DFT results

* L10 NiFe in #123: vdW-DF2 average volume per atom 12.3 Å³ per atom [measured: volume = 11.49 Å³/atom (diffraction)]
* InGa3Sb3As in R3m, -1% uniaxial strain along [11-20]: GGA-PBEsol average volume per atom 28.3 Å³ per atom
* Y3CuAg2Ga3 in #189: PET-MAD-S 1.6 (machine-learned potential) average volume per atom 20.2 Å³ per atom
* Li2ReO3 in #167: N12 (remark: not the ground state) average volume per atom 8.5 Å³ per atom [measured: Li2ReO3 (R3c): volume = 8.79 Å³/atom (diffraction)]
* Li2Ta2SeS3 in P3m1: HSE06 average volume per atom 16.0 Å³ per atom
* Co6Mn5Fe in #12: MACE-MPA-0 (machine-learned potential) average volume per atom 11.0 Å³ per atom
* CoCu5Al4 in #156: HISS (remark: doubtful: the run may have ended in a false, metastable or unconverged electronic or spin state) average volume per atom 13.6 Å³ per atom
* Ba4PdCuZn2 in #187: r²SCAN+D3(BJ) average volume per atom 37.0 Å³ per atom
* Hf2TlC in P63/mmc: GGA-PBEsol average volume per atom 17.4 Å³ per atom
* Ga5P3Se3 in #25: BEEF-vdW average volume per atom 23.4 Å³ per atom
* Hf2AuAl in #139: SCAN+rVV10 average volume per atom 18.0 Å³ per atom
* Cs2UO4 in #139, biaxially strained by +2.25% in the (001) plane: r²SCAN+D3(BJ) average volume per atom 21.0 Å³ per atom